Calculated properties

LDA run on H₃BOF₄ (space group P1̄), at 1.5 GPa finished: calculated energy band gap = 7.88 eV
HSE06 run on LaPtP (space group P6₃/mmc) finished: calculated energy band gap = 0.00 eV
SevenNet-l3i5+D3(BJ) (machine-learned potential) run on Hg₃GeSe₄ (space group C2) finished: formation energy per atom = -0.12 eV per atom
HSE06 run on Ca₂P₂O₇ (space group C2/m) finished: calculated Eg^dir = 7.421 eV
r2SCAN run on NiGe (space group P4/nmm) finished: cell volume per atom = 13.0 Å³ per atom [measured: NiGe (Pnma): volume = 13.40 Å³/atom (diffraction)]
PET-OMAD-S (machine-learned potential) run on Ga₃In₂Bi₅ (space group I4̄m2) finished: bulk modulus K = 37 GPa
r2SCAN run on GaB₂P₂Sb (space group P3m1), at 5 GPa finished: lowest optical phonon frequency at Γ (imaginary shown as negative) = 88.14 cm-1
evGW0@PBEsol run on GaAlN2 (space group Pmmn) finished: calculated Eg^dir = 3.913 eV
PBEsol run on HgZnPb2Bi4 (space group I-4) finished: formation energy per atom = 0.20 eV per atom
PBEsol0+SOC run on BeZn₄Se₅ (space group I4̄m2) finished: calculated energy band gap = 3.16 eV
PBEsol run on Ba₂SrSb₂ (space group P3̄m1) finished: formation energy per atom = -1.01 eV per atom
PBEsol run on TaVMoRu (space group F-43m) finished: unscreened plasma energy averaged over polarisation directions = 3.553 eV, direction-averaged ρλ = 18.12 10⁻¹⁶ Ω m², polycrystalline Poisson's ratio ν (Hill average) = 0.302, polycrystalline longitudinal elastic wave velocity vl = 5.886 km s⁻¹, speed of sound (shear waves, polycrystal) = 3.134 km s⁻¹, ΘD (elastic) = 425.4 K